{"formula": "monoclinic TiVO4", "sg": "Cm, no. 8", "case": "uniaxially strained by +3% along [010]", "xc": "LDA", "largest atomic spin magnetic moment [μB]": 0.959}
{"formula": "orthorhombic CsFeS2", "sg": "Immm, no. 71", "case": "biaxially strained by -3% in the (001) plane", "xc": "PBE", "largest atomic spin magnetic moment [μB]": 2.663, "ΔE vs. the undeformed cell [meV/atom]": 7.618, "average in-plane normal stress (+ tensile, − compressive) [GPa]": -1.509}
{"formula": "Sr2Co2VF12", "sg": "P-1", "xc": "PBE+U", "largest atomic spin magnetic moment [μB]": 2.780}
{"formula": "orthorhombic Cr2OSeCl2", "sg": "Pmm2, no. 25", "case": "in the unit cell of Cr2OSeBr2", "xc": "rev-vdW-DF2", "largest atomic spin magnetic moment [μB]": 3.073}
{"formula": "rhombohedral Hf6Co8Pd7Ga8", "sg": "R3m, no. 160", "xc": "PBE", "largest atomic spin magnetic moment [μB]": 0.890}
{"formula": "trigonal VBr2", "sg": "P-3m1, no. 164", "case": "in the unit cell of VI2", "xc": "r²SCAN", "largest atomic spin magnetic moment [μB]": 2.599}
{"formula": "rhombohedral GdO", "sg": "R3m, no. 160", "xc": "PBEsol", "largest atomic spin magnetic moment [μB]": 6.770}
{"formula": "TaRuCoPt", "sg": "P4mm", "xc": "PBEsol", "remark": "doubtful", "largest atomic spin magnetic moment [μB]": 0.002}
{"formula": "rhombohedral MnSe", "sg": "R-3m, no. 166", "case": "biaxially strained by +1.5% in the (0001) plane", "xc": "PBEsol", "largest atomic spin magnetic moment [μB]": 4.103}
{"formula": "β-MnO2", "sg": "P4_2/mnm, no. 136", "case": "biaxially strained by -0.5% in the (001) plane", "xc": "r²SCAN", "largest atomic spin magnetic moment [μB]": 2.374, "measured": "unstrained MnO2 (P42/mnm): ordered moment 2.34 μB (for Mn)"}
{"formula": "colquiriite-type LiCaVF6", "sg": "P-31c", "xc": "PBE", "remark": "doubtful", "largest atomic spin magnetic moment [μB]": 1.520}
{"formula": "tetragonal EuNb2O6", "sg": "P4/mmm, no. 123", "case": "uniaxially strained by +1% along [001]", "xc": "PBEsol", "largest atomic spin magnetic moment [μB]": 6.418, "ΔE vs. the undeformed cell [meV/atom]": 1.304, "axial stress under uniaxial loading (tensile positive) [GPa]": 3.251}